1. cinnabar mercury telluride: MS2 calculated band gap 0.8 eV [lab value: HgTe (F-43m): band gap 0 eV (a semimetal, at an unstated temperature)]
2. A15 SnTa₃: PET-OMat-S (machine-learned potential) formation energy 0.0 eV/atom
3. ordered In₀.₅Ga₀.₅S₀.₅Se₀.₅, isolated sheet, -0.75% in-plane biaxial strain: PBE (remark: doubtful) electron affinity 4.6 eV
4. Ni2HfMnO6 in R3: PET-OMat-S (machine-learned potential) (remark: not the ground state) bulk modulus 164 GPa
5. Al4P3As in Amm2: GFN1-xTB (tight binding) elastic Debye temperature 436.3 K
6. orthorhombic ordered Sr₀.₅Ca₀.₅TiO₃ in Imm2, #44: r2SCAN+rVV10 (remark: doubtful: it includes the strain energy of another functional's geometry) formation energy -3.5 eV/atom
7. HfFeCoNi in P4mm: MACE-MPA-0 (machine-learned potential) bulk modulus 150 GPa
8. SnO2 in P6222, at 4 GPa: r2SCAN volume 21 Å³/atom [lab value: SnO2 (P42/mnm) at ambient pressure: volume 11.92 Å³/atom (diffraction)]